[PET-MAD-S 1.6 (machine-learned potential)] Na₇Pt₄Sb [R3, No. 146]: frequency of the lowest Γ-point optical mode (negative values denote imaginary frequencies) = 39.80 1/cm
[r2SCAN0] Hf2TiS6 [C2/m], +2% biaxial strain in the (001) plane: theoretical band gap = 2.19 eV
[DFT-PBE] CoAgAlSb [Pmn21]: E_f = 0.03 eV atom⁻¹
[DFT-PBEsol] VTi₂CN₂ [C2, No. 5], C2 site ordering: density ρ = 5.616 g/cc, average nearest-neighbor distance = 2.046 Å, cell length a = 5.145 Å, b-axis length = 8.877 Å, c-axis length = 5.129 Å, conventional unit-cell parameter β = 109.5 °
[DFT-PBE] BeSiCS, atomically thin sheet (remark: doubtful): EA = 4.46 eV
[DFT-PBE] Ga₈Co₃Tm₃ [Immm, No. 71]: cell length a = 4.097 Å, b-axis length = 9.619 Å, c-axis length = 12.05 Å
[DFT (LDA)] ZnMg₅O₆ [R3, No. 146]: E_f = -2.78 eV atom⁻¹
[DFT-PBE] TaVSi₂ [Cmmm, No. 65], lattice fixed to that of HfTaSi₂: mean carrier speed at the Fermi energy = 4.547 10⁵ m/s
[PET-MAD-S 1.6 (machine-learned potential)] ordered Ge₀.₅Si₀.₅C [I4̄2d, No. 122]: incompressibility = 193 GPa
[DFT-PBEsol] Al2Ga2NAs3 [Pm]: E_f = -0.33 eV atom⁻¹
[HSE03] RuGe [Pm3̄m, No. 221], lattice fixed to that of RuSi: theoretical band gap = 0.00 eV; vs lab value: unstrained RuGe (B20 cubic, P213): band gap = 0.15 eV (ceramic, electrical resistivity)
[r2SCAN+D3(BJ)-ATM] HfIn₂MgO₆ [P3̄m1, No. 164], +2.25% strain along [112̄0], no Poisson relaxation: theoretical band gap = 1.87 eV
[DFT-PBE] HfBaS₃ [P6₃/mmc, No. 194]: E_f = -1.82 eV atom⁻¹
[DFT-PBE] Ta2Nb2TiWN6 [P-6]: E_f = -1.10 eV atom⁻¹
[DFT-PBEsol] B1 HfN: density of states within about 0.2 eV of the Fermi energy = 0.294 states/eV per atom, mean carrier speed at the Fermi energy = 11.21 10⁵ m/s
[DFT-PBE] Ag2Ga [P-62m], -0.5% biaxial strain in the (0001) plane: volume per atom = 17.2 Å³ per atom
[RPBE] NbP [P6₃/mmc, No. 194], initially wurtzite: volume per atom = 19.8 Å³ per atom
[DFT (r2SCAN)] β-Hg (remark: doubtful: it relaxed to a cell whose proportions differ from the given one's by over 8%): θD^el = 57.79 K; vs lab value: Debye temperature = 93 K (β (tetragonal))
[CHGNet 0.3.0+D3(BJ) (machine-learned potential)] orthorhombic SiSe₂, ε_biax = +1.5% in the (001) plane, all other strains zero: E_strain = 1.044 meV/atom, mean in-plane normal stress in the tension-positive convention = 0.401 GPa
[rev-vdW-DF2] MoCrO₆ [P2₁/m, No. 11], ε_biax = -2.25% in the (001) plane (remark: doubtful): hole conductivity effective mass (directional harmonic mean) = 1.728 mₑ
[rev-vdW-DF2] As₃Al₃N₄Sb₂ [P3m1, No. 156]: E_f = -0.40 eV atom⁻¹
[rVV10] Sn₃ZrSe₈ [P3̄m1, No. 164], ε_biax = +1.5% in the (0001) plane, all other strains zero: average nearest-neighbor distance = 2.784 Å, smallest first-neighbour distance of selenium = 2.756 Å, distance from Se to its farthest first-shell neighbor = 2.794 Å
[DFT-PBEsol] Cd6Se5Te [Cm], +1.5% biaxial strain in the (010) plane: theoretical band gap = 0.15 eV
[DFT-PBE] Zn4HgTe5 [Imm2]: E_f = -0.40 eV atom⁻¹